{"compound": "BaNbO3", "space_group": "Pm-3m, #221", "system": "under an applied pressure of 12 GPa", "method": "GGA-PBEsol", "volume per atom [A^3/atom]": 12.8, "expt.": "BaNbO3 (Pm-3m) at ambient pressure: volume 13.18 Å³/atom (diffraction)"}
{"compound": "TaMo4Se10", "space_group": "P1, #1", "system": "under an applied pressure of 1.5 GPa", "method": "DFT-LDA", "density of states N(E) averaged over approximately E_F ± 0.4 eV [states/eV per atom]": 0.334}
{"compound": "ScTi2CrO6", "space_group": "R3", "method": "r²SCAN", "remark": "doubtful", "calculated energy gap [eV]": 0.00}
{"compound": "CaAgSe2", "space_group": "P4/mmm, #123", "method": "r²SCAN", "density of states N(E) averaged over approximately E_F ± 0.2 eV [states/eV per atom]": 0.372, "average electron speed at the Fermi level [10⁵ m/s]": 6.170}
{"compound": "C5H8NO3PS", "space_group": "P21/c", "system": "at 3 GPa", "method": "HSE06+D3(BJ)", "remark": "without LO-TO splitting", "highest phonon wavenumber at q = 0 (without LO–TO splitting) [cm⁻¹]": 3266}
{"compound": "VCoGe2", "space_group": "P4/nmm, #129", "system": "+1% biaxial (001) strain at constant perpendicular cell length", "method": "optB88-vdW", "density of states N(E) averaged over approximately E_F ± 0.2 eV [states/eV per atom]": 0.836, "E_strain [meV/atom]": 2.944, "⟨σ_∥⟩ (tension positive) [GPa]": 3.072}
{"compound": "Be3Hg2S3Te2", "space_group": "I-4m2, #119", "method": "HSE", "calculated E_g^dir [eV]": 1.111}
{"compound": "Au3VSSe3", "space_group": "R3m, #160", "method": "GGA-PBEsol", "elastic stiffness c13 [GPa]": 29.30, "elastic stiffness c33 [GPa]": 59.69, "elastic stiffness c44 [GPa]": 19.35, "ν_H": 0.308, "polycrystalline longitudinal sound velocity [km/s]": 2.842, "transverse elastic wave velocity in the polycrystal [km/s]": 1.497}
{"compound": "NbSnS2Se2", "space_group": "P-3m1, #164", "method": "HSE", "calculated energy gap [eV]": 0.00}
{"compound": "Bi2Te3", "space_group": "C2/m", "system": "at 0.5 GPa", "method": "rev-vdW-DF2", "density of states N(E) averaged over approximately E_F ± 0.2 eV [states/eV per atom]": 0.073}
{"compound": "Bi2O2Te", "space_group": "I4/mmm, #139", "method": "HSE", "formation energy [eV per atom]": -0.82}
{"compound": "Nb4Co3Ni3Cu2", "space_group": "Pm, #6", "system": "(001) in-plane biaxial strain of -0.8%", "method": "r²SCAN", "density of states N(E) averaged over approximately E_F ± 0.4 eV [states/eV per atom]": 1.156, "E_strain [meV/atom]": 2.061, "⟨σ_∥⟩ (tension positive) [GPa]": -3.368}
{"compound": "Hg2Cd3S3Se2", "space_group": "Imm2, #44", "method": "HSE", "calculated E_g^dir [eV]": 1.080}
{"compound": "WZrSTe3", "space_group": "P3m1", "method": "DFT-LDA", "formation energy [eV per atom]": -0.51}
{"compound": "C18H8B2N4O4", "space_group": "P-1, #2", "system": "under an applied pressure of 1 GPa", "method": "rVV10", "remark": "doubtful: two programs disagree under rVV10", "CBM effective mass [mₑ]": 2.37}
{"compound": "Bi4Sc4Se8TeS3", "space_group": "Pm, #6", "system": "at the lattice parameters of Bi4As4Se8TeS3", "method": "r2SCAN+D3(BJ)", "hole eff. mass (directional harmonic avg.) [mₑ]": 0.373}